Simulation summary

formula & symmetry & case & lab value & method & remark & result \\
\hline
SnTiTe4 & P-3m1 & at 4.5 GPa & - & rev-vdW-DF2 & - & relative volume variation -9.748 % \\
MgO3Si & R32, No. 155 & - & MgO3Si (R-3): highest zone-centre phonon = 802 cm⁻¹ (powder, 293 K, Raman spectroscopy) & MACE-MPA-0+D3(BJ) (machine-learned potential) & without LO-TO splitting & highest Γ-point phonon frequency 827 cm^-1 \\
ScAl2N3 & Cm & - & - & GGA-PBE & - & mean bond length between the Sc site and its 4 nearest neighbours 2.061 angstrom \\
InO3Y & R32, No. 155 & - & - & r2SCAN+D3(BJ) & - & stiffness matrix element C33 202.7 GPa; stiffness matrix element C44 65.04 GPa \\
Ag & Fm-3m & - & shear modulus = 28 GPa (fcc), Young's modulus = 76 GPa (fcc, 293 K), C11 = 122.2 GPa (fcc, single crystal, 298 K, adiabatic), C12 = 92 GPa (cubic, 298 K) & GGA-PBE & - & N(E) within ~0.2 eV of EF 0.274 states/eV per atom; mean carrier speed at the Fermi energy 13.93 10⁵ m/s; G_VRH 27.49 GPa; Hill-averaged Young's modulus 75.00 GPa; stiffness matrix element C11 111.9 GPa; stiffness matrix element C12 82.35 GPa \\
Pb2SSe & - & sheet & - & PET-OMAD-S (machine-learned potential) & - & average in-plane Young's modulus Y2D 37.31 N/m \\
CdClI2Rb & P4/mmm, No. 123 & at 4 GPa & - & GGA-PBE & - & lowest zone-center optical phonon frequency (negative if imaginary) -39.20 cm^-1 \\
LiAlTi2O6 & Pmm2 & - & - & GGA-PBEsol & doubtful: the cells may differ in a second way, such as a distortion that only some of them made, so their differences needn't come from the stated change & direction-averaged hole mass mh (harmonic mean) 3.575 mₑ \\
BiO6Pb2Ta & Amm2, No. 38 & +0.8% biaxial strain in the (001) plane & - & GGA-PBE & - & direction-averaged hole mass mh (harmonic mean) 0.640 mₑ; strain energy 0.784 meV per atom; average in-plane stress (tensile positive) 0.861 GPa \\
Li3O4Sb & P-43m, No. 215 & - & - & PBEsol+D3(BJ) & without LO-TO splitting & highest Γ-point phonon frequency 729 cm^-1 \\
PtSiTi & Pnma, No. 62 & +0.8% biaxial strain in the (001) plane & - & GGA-PBE & - & lowest zone-center optical phonon frequency (negative if imaginary) 71.30 cm^-1 \\
cubic NaO3Ta & - & at 8 GPa & NaO3Ta (Pm-3m) at ambient pressure: volume = 12.15 Å³/atom (diffraction) & PET-MAD-S 1.6+D3(BJ) (machine-learned potential) & - & volume 11.7 Å^3/atom \\
PtSTe & P3m1 & at 1.5 GPa & - & r²SCAN & - & N(E) within ~0.2 eV of EF 0.227 states/eV per atom; mean carrier speed at the Fermi energy 4.732 10⁵ m/s \\
Ge2SbScSe5 & P3m1, No. 156 & -2.25% biaxial strain in the (0001) plane, other dimensions held & - & rev-vdW-DF2 & doubtful: the gap is so narrow that the bands may be inverted & average electron effective mass 0.55 mₑ \\
NiS3SeW & P3m1, No. 156 & at 3 GPa & - & LDA & - & N(E) within ~0.2 eV of EF 0.434 states/eV per atom \\
Bi2S3 & R-3m, No. 166 & - & - & PBE+D3 & - & lowest zone-center optical phonon frequency (negative if imaginary) 43.37 cm^-1 \\